Within HISS, SrTiO3 (R-3) (+3% biaxial strain in the (10-10) plane) is found to have a calculated energy band gap of 5.99 eV. Experimentally, unstrained SrTiO3 (cubic perovskite, Pm-3m) has a band gap of 3.25 eV. Within DFT-PBEsol, Al3NiCa3Si2 (No. 189) is found to have a bulk modulus B0 of 74 GPa. Al2Ru2La (No. 139) was studied in DFT-PBEsol, where its D(E) averaged from about 0.2 eV below to about 0.2 eV above EF equals 0.549 states/eV per atom, its polarization-averaged intraband plasma energy equals 3.785 eV, its intraband plasma frequency ωp (E ∥ ab) equals 3.161 eV, its Drude plasma frequency for light polarized along c equals 4.796 eV, its bulk resistivity × MFP, directional mean equals 15.39 10⁻¹⁶ Ω m² and its (ρλ)_ab equals 22.35 10⁻¹⁶ Ω m². Ag3ScCa2 (No. 123) was studied in WC, where its heat of formation equals -0.30 eV/atom. Al3Mo3NbTa2Ti3 (No. 35) was studied in PET-OMAD-S (machine-learned potential), where its Voigt–Reuss–Hill shear modulus equals 71.93 GPa, its Hill Young's modulus EH equals 187.2 GPa, its ω_max(Γ) of the simulation cell equals 322.4 cm^-1, its TiNbMoAl–TiTaMoAl mixing energy (P4mm endmembers as reference) equals 0.326 meV per atom, its VRH Poisson's ratio equals 0.301 and its polycrystalline longitudinal sound velocity equals 5.509 km/s. AgKCsSb (No. 11) ((001) plane strained biaxially by -3.6%, remaining dimensions unchanged) was studied in BEEF-vdW, where its E(ε) − E(0) equals 11.34 meV per atom and its mean in-plane stress (negative in compression) equals -1.324 GPa. Sn4PbTe5 (No. 166) was studied in DFT (LDA), where its heat of formation equals -0.30 eV/atom. Within DFT-HSE06, ilmenite-type MnNaCl3 is found to have an average volume per atom of 23.8 Å^3/atom. When it is measured, the volume is 23.36 Å³/atom (diffraction). Within DFT-HSE06, FeAg2Br4 (No. 65) is found to have an average volume per atom of 27.3 Å^3/atom. Within optPBE-vdW, ZnHg3SeS2Te (No. 8) is found to have a calculated energy band gap of 0.00 eV. Ga2Tl2Se3Te (No. 160) (biaxial ε∥ = +2.4%, (0001) plane) was studied in r2SCAN+D3(BJ), where its calculated smallest direct gap equals 0.331 eV. Within vdW-DF2, Hg4BeSe5 (No. 82) (biaxial ε∥ = +1%, (001) plane) (remark: without LO-TO splitting) is found to have a maximum zone-center phonon frequency (no LO-TO splitting) of 365 cm^-1. ZnHgSe2 (No. 8) was studied in Stillinger-Weber (force field), where its bulk modulus B0 equals 58 GPa. Within DFT-PBEsol, LiSb3O4Cl2 (Amm2) is found to have an average volume per atom of 16.2 Å^3/atom. AuCuBeSiSe4 (No. 82) was studied in PET-OMAD-S (machine-learned potential), where its bulk modulus B0 equals 73 GPa. AuRh (No. 123) was studied in DFT (LDA), where its average volume per atom equals 14.9 Å^3/atom. AlBNP (No. 156) (biaxial ε∥ = -0.75%, (0001) plane) was studied in GLLB-SC, where its calculated smallest direct gap equals 2.253 eV. Within PET-MAD-S 1.6+D3(BJ) (machine-learned potential), Zn3Hg2Cd3S8 (No. 156) (biaxial ε∥ = -2%, (0001) plane) is found to have an average volume per atom of 22.4 Å^3/atom. Al2GaP2Sb (No. 119) (pressure: 4 GPa) was studied in PET-MAD-S 1.6 (machine-learned potential), where its average volume per atom equals 22.0 Å^3/atom. K2Mg2SbP (P21/m) (2 + 2 superlattice) was studied in PET-OMAD-S (machine-learned potential), where its average volume per atom equals 27.8 Å^3/atom. Rh2Ba2Si3Ge3 (No. 5) (uniaxial ε_[001] = -2.25%, ε⊥ = 0) was studied in rSCAN, where its D(E) averaged from about 0.2 eV below to about 0.2 eV above EF equals 0.399 states/eV per atom. Within DFT-r2SCAN, Be2CsCl5 (No. 5) is found to have a bulk modulus B0 of 14 GPa. ReSi (No. 198) was studied in r2SCAN+SOC, where its average volume per atom equals 13.6 Å^3/atom. Measurements on it find a volume of 13.61 Å³/atom (diffraction). Within r2SCANh, Ga2Se2Te (No. 109) (biaxial ε∥ = -4.5%, (110) plane) is found to have an average volume per atom of 27.3 Å^3/atom. As measured, unstrained Ga2Se2Te (I41md) has a volume of 28.26 Å³/atom (diffraction).